Calculated properties

[vdW-DF-cx] CaAuI (P4/nmm): calculated E_g = 0.00 eV
[DFT (r2SCAN)] LiAlS2 (P43212): V/N = 20.5 Å³/atom
[DFT (r2SCAN)] copper(II) chromate (P6₄22): ΔE_f = -1.39 eV atom⁻¹
[a learned potential, harmonic, on a structure that the potential relaxed and DFT didn't] CNSeI (Pnma): lowest Γ-point optical phonon frequency from a machine-learned potential (negative if imaginary) = 19 cm^-1, ML-potential frequency of the top Gamma-point phonon excluding the LO shift = 2200 cm^-1, phonon ω_min over cell-doubling q (ML potential, < 0 if imaginary) = 13 cm^-1, largest imaginary phonon frequency from a machine-learning potential (given as negative, 0 if none) = 0 cm^-1, maximum phonon frequency (machine-learning potential) = 2200 cm^-1, average phonon frequency from a machine-learning interatomic potential = 351 cm^-1
[r2SCAN+rVV10] NbSiO₄ (I4₁/amd): calculated direct band gap = 1.04 eV
[r2SCAN+U] Na₂FeAuF₆ (I4/mmm): calculated density = 4.20 g cm⁻³, decomposition energy ΔE_d (compound minus competing phases) = 318 meV per atom
[DFT (r2SCAN)] Li2FeS2 (C2/m): magnetic moment per atom = 0.00 Bohr magnetons per atom
[DFT (r2SCAN)] LiGeBO₄ (I4̄): calculated density = 3.67 g cm⁻³, decomposition energy ΔE_d (compound minus competing phases) = -15 meV per atom, E_coh per atom = 5.55 eV atom⁻¹
[DFT (PBE)] Mg₃Ti₂B₁₀ (Cmmm): magnetic moment per atom = 0.00 Bohr magnetons per atom
[DFT (r2SCAN)] TaWC₂ (P6₃/mmc): magnetic moment per atom = 0.00 Bohr magnetons per atom
[DFT (r2SCAN)] BaSr₂Ag₃P₃ (P6̄2m): magnetic moment per atom = 0.00 Bohr magnetons per atom
[hybrid DFT (HSE06)] MgNiO2 (P4/mmm): maximum local moment m_max = 1.67 Bohr magnetons, μ_0M_s = 0.00 T, energy of the lowest non-ferromagnetic order relative to the ferromagnetic state = -126 meV per magnetic atom
[hybrid DFT (HSE06)] β-K2SO4-type thallium selenate: V/N = 20.3 Å³/atom; vs measured: volume = 18.91 Å³/atom (diffraction)
[rev-vdW-DF2] zinc-blende copper(I) bromide: V/N = 22.9 Å³/atom; vs measured: volume = 23.03 Å³/atom (diffraction)
[r2SCAN+rVV10] AgHg₂AlS₄ (I4̄): ΔE_f = -0.54 eV atom⁻¹
[r2SCAN+rVV10] TlAlSe2 (I4/mcm): magnetic moment per atom = 0.00 Bohr magnetons per atom
[hybrid DFT (HSE06)] KSr₂Cl₅ (I4/mcm): calculated direct band gap = 6.71 eV
[DFT (r2SCAN)] Cs₃RbAl₄Cl₁₆ (P4̄): ΔE_f = -2.06 eV atom⁻¹
[r2SCAN, by a search for non-collinear orders] MgFeInS₄ (P3m1): total magnetization from a noncollinear calculation = 0.00 μB per formula unit
[DFT (r2SCAN)] ThMn (P2₁/m): V/N = 24.6 Å³/atom
[DFT (PBE)] CeB₃ (P2/m): calculated density = 6.19 g cm⁻³, decomposition energy ΔE_d (compound minus competing phases) = 152 meV per atom, E_coh per atom = 6.22 eV atom⁻¹, D(E_F) = 0.68 per eV per atom
[r2SCAN+rVV10] high-temperature tetragonal lanthanum cuprate: maximum local moment m_max = 0.50 Bohr magnetons, μ_0M_s = 0.00 T, energy of the lowest non-ferromagnetic order relative to the ferromagnetic state = -92 meV per magnetic atom; vs measured: La2CuO4 (phase not stated): ordered moment = 0.48 μB (powder, for Cu, 10 K, sample with Neel temperature 220 K, neutron diffraction)
[r2SCAN+D4] C₂N₂S₂ClF₃ (P1̄): V/N = 16.4 Å³/atom
[DFT (r2SCAN)] Sr2FeInO5 (Ima2): V/N = 14.1 Å³/atom